ordered Ga₀.₈Al₀.₂P₀.₈Sb₀.₂ [Imm2, #44] ((001) in-plane biaxial strain of -3%, no out-of-plane cell relaxation) was studied in B1WC, where its computed minimum vertical band gap equals 1.366 eV.

Li2InCl3 [Immm] was studied in hybrid DFT (HSE06), where its computed minimum vertical band gap equals 3.918 eV.

Within SCAN0, Ba3 Cl3 P1 [Pm-3m, #221] (in the unit cell of Sr₃PCl₃) is found to have a computed minimum vertical band gap of 1.936 eV.

Within DSH+SOC, Hf3SeS5 [R3] is found to have a computed minimum vertical band gap of 2.510 eV. Measurements on Hf3SeS5 (alloy, P-3m1) find a band gap of 1.73 eV (300 K, optical absorption edge).

Within M05, Al2 In1 P3 [Imm2, #44] ((001) in-plane biaxial strain of +2.4%, no out-of-plane cell relaxation) is found to have a computed minimum vertical band gap of 3.382 eV.

marcasite-type RuAs2 [Pnnm] (+3% uniaxial strain along [001]) was studied in DFT (PBEsol), where its computed minimum vertical band gap equals 0.762 eV.

Pb3 S2 Se4 Sn3 [C2, #5] (ε_biax = +0.5% in the (010) plane) was studied in hybrid DFT (HSE06), where its computed minimum vertical band gap equals 0.349 eV.

Within GW (G₀W₀@r²SCAN), Ag2ZnO2 [Ibam] is found to have a computed minimum vertical band gap of 1.776 eV.